DFT results

## cubic Pb$_{3}$Bi (#221)
r²SCAN+rVV10 results
density: 11.18 g/cm³
energy above competing phases: 25 meV/atom
cohesive energy: 2.92 eV/atom
states at Fermi level: 0.51 per eV per atom

## rhombohedral Mn$_{12}$Ge$_{5}$ (#155)
DFT (r2SCAN) results
remark: the magnetic order is undecided
largest atomic moment: 3.72 μB
magnetisation: 0.65 T
size of the spin polarisation at Fermi level: 19 %
lead of parallel spins over the best other order: -80 meV per magnetic atom

## rhombohedral CaHf(BO$_{3}$)$_{2}$ (#148), gap: HSE06, wavelength: 589, thickness: 500
r²SCAN with independent particles and HSE06's gap, at long wavelengths results
long-wave refractive index by independent particles: 1.75
long-wave birefringence by independent particles: 0.066

## orthorhombic FeTi$_{6}$N$_{4}$ (#63)
r²SCAN+rVV10, from the optical spectrum results
plasma energy of the free electrons: 3.24 eV

## ZrTi2O6 (P1)
DFT (r2SCAN) results
hydrostatic piezoelectric coefficient: 4.0 pC/N
largest piezoelectric shear coefficient: 6.0 pC/N
largest coupling of a shear thickness vibration: 0.5 %

## orthorhombic Cu$_{3}$Mo$_{2}$O$_{9}$ (#62)
r²SCAN+U results
shear modulus: 29 GPa
Young's modulus: 73 GPa

## orthorhombic Li$_{2}$GeO$_{3}$ (#36)
hybrid DFT (HSE06) results
complexity factor of the holes in HSE06: 3.0
hole mass in HSE06, in the lightest direction: 2.78 mₑ
hole mass in HSE06, in the heaviest direction: 7.91 mₑ
least vertical distance from the holes' band to the next, near its edge, in HSE06: 0.00 eV
assured complexity factor of the holes in HSE06: 1.4
assured density-of-states mass of the holes in HSE06: 5.39 mₑ

## NaScRh2 (Fm-3m), spin-orbit: if heavy
isotropic Eliashberg theory in r²SCAN results
superconducting temperature by isotropic Eliashberg theory in r2SCAN, with any correction for spin-orbit coupling: 0.0 K

## tetragonal AgCuZnSnTe$_{4}$(1 0 1) (#82)
r²SCAN+rVV10 results
surface energy: 0.5 J/m2

## KAgCO3 (Ibca)
r²SCAN+rVV10 results
volume: 14 Å³/atom
observed: volume = 14.58 Å³/atom (293 K, diffraction)

## SnPN3 (P21)
Boltzmann equation in the hybrid HSE06 results
share of the lattice thermal conductivity that is tunnelling between modes at 300 K by the Boltzmann equation in HSE06: 0.71 %
ratio of the best direction's lattice thermal conductivity to the worst's at 300 K by the Boltzmann equation in HSE06: 1.44
lattice thermal conductivity in its worst direction at 300 K by the Boltzmann equation in HSE06: 10.89 W/(m K)
mean width of the phonons, as a share of their frequency, at 300 K by the Boltzmann equation in HSE06: 1.07 %
mean lattice thermal conductivity in HSE06 at 300 K: 13.5 W/(m K)

## triclinic W$_{3}$TeO$_{12}$ (#1)
perturbation theory (r²SCAN+U) results
electronic permittivity, as AMSET was given it: 5.2